First-principles data

We ran OFR2 on the thallium telluride Tl<sub>2</sub>Te<sub>3</sub> (Cc) and found that its lattice parameter a is 11.874 Å, its cell length b is 6.704 Å, its c lattice constant is 10.191 Å and its lattice angle β is 122.08 degrees.
We ran HSEsol on thenardite-type Cd<sub>2</sub>SiO<sub>4</sub> and found that its lattice parameter a is 5.970 Å, its cell length b is 9.759 Å and its c lattice constant is 11.735 Å. Measurements on Cd2SiO4 (Fddd) find a = 6.011 Å (single crystal, single-crystal X-ray diffraction, on the paper's own axes).
When hcp Re is calculated with rev-vdW-DF2, the lattice parameter a is 2.766 Å and the c lattice constant is 4.462 Å. Measurements on it find a = 2.76 Å (hexagonal).
We ran r2SCANh on intermetallic ScNi<sub>2</sub> (Fd-3m) and found that its lattice parameter a is 6.842 Å. In experiments on ScNi2 (Fd-3m), a = 6.906 Å (diffraction).
We ran rVV10 on chalcopyrite CuAlS2 (I-42d) and found that its lattice parameter a is 5.358 Å and its c lattice constant is 10.583 Å. Experimentally, it has a = 5.323 Å.
When FeB-type NiY is calculated with DFT-r2SCAN, the lattice parameter a is 7.190 Å and the cell length b is 4.085 Å. As measured, NiY (Pnma) has a = 7.156, b = 4.124, c = 5.515 Å (diffraction, on the paper's own axes).
We ran r2SCAN+D3 on Nowotny–Juza ZnLiP and found that its lattice parameter a is 5.659 Å. In experiments on it, a = 5.76 Å.
When CdIn2S4 (Fd-3m) is calculated with r2SCAN+D4, the lattice parameter a is 10.878 Å. As measured, it has a = 10.797 Å (spinel).
When LiYbW2O8 (P2/c) is calculated with revPBE+D3, the lattice parameter a is 4.980 Å, the cell length b is 5.918 Å, the c lattice constant is 10.872 Å and the lattice angle β is 114.66 degrees.
When GdFeO3-type TiYO<sub>3</sub> is calculated with vdW-DF-cx, the lattice parameter a is 5.663 Å, the cell length b is 7.592 Å and the c lattice constant is 5.282 Å. Experiment gives it a = 5.69, b = 7.583, c = 5.318 Å (orthorhombic perovskite (GdFeO3-type), single crystal, 20 K, Pnma setting, synchrotron single-crystal X-ray diffraction, on the paper's own axes).
When kagome metal Bi<sub>5</sub>Ti<sub>3</sub>Cs is calculated with DFT-HSE06, the lattice parameter a is 5.762 Å and the c lattice constant is 9.913 Å.
We ran DFT-r2SCAN on rock salt CaO and found that its lattice parameter a is 4.794 Å. As measured, it has a = 4.811 Å (fcc, 298 K).
When calciotantite (Ta<sub>4</sub>CaO<sub>11</sub>) is calculated with revPBE, the lattice parameter a is 6.311 Å and the c lattice constant is 12.404 Å. In the lab, Ta4CaO11 (P6322) shows a = 6.23, c = 12.22 Å (calciotantite).
When VNa<sub>3</sub>B<sub>6</sub>O<sub>13</sub> (P2<sub>1</sub>2<sub>1</sub>2<sub>1</sub>) is calculated with DFT-r2SCAN, the lattice parameter a is 7.657 Å, the cell length b is 10.181 Å and the c lattice constant is 12.463 Å. As measured, it has a = 7.736, b = 10.188, c = 12.57 Å (273 K, diffraction, on the paper's own axes).
We ran RPBE on the thallium copper niobium selenide Tl<sub>3</sub>CuNb<sub>2</sub>Se<sub>12</sub> (P2<sub>1</sub>/c) (remark: it relaxed far from the starting structure) and found that its lattice parameter a is 10.659 Å, its cell length b is 16.378 Å, its c lattice constant is 19.461 Å and its lattice angle β is 123.41 degrees.
When B2 YIr (Pm-3m) is calculated with r2SCANh, the lattice parameter a is 3.413 Å. Experimentally, it has a = 3.4 Å (diffraction).